Simulation summary

compound & space group & system & theory & calculated bandgap [eV] & measured \\
\hline
GaS & P63mc & sheet, 2 layers & HSE06@PBE & 2.81 & GaS (beta-GaS, hexagonal layered, P63/mmc): band gap 2.44 eV (few layers, 10.3 nm, spectroscopic imaging ellipsometry) \\
SnSi$_{2}$ & C2/m & - & hybrid DFT (HSE06) & 0.77 & - \\
B$_{2}$CSe & R3m & free-standing 2D crystal, 3-layer-thick film & HSE06@PBE & 1.08 & - \\
Ni & - & (0001) film, about 12 Å thick, with Cu for the outermost Ni & DFT (r2SCAN) & 0.00 & - \\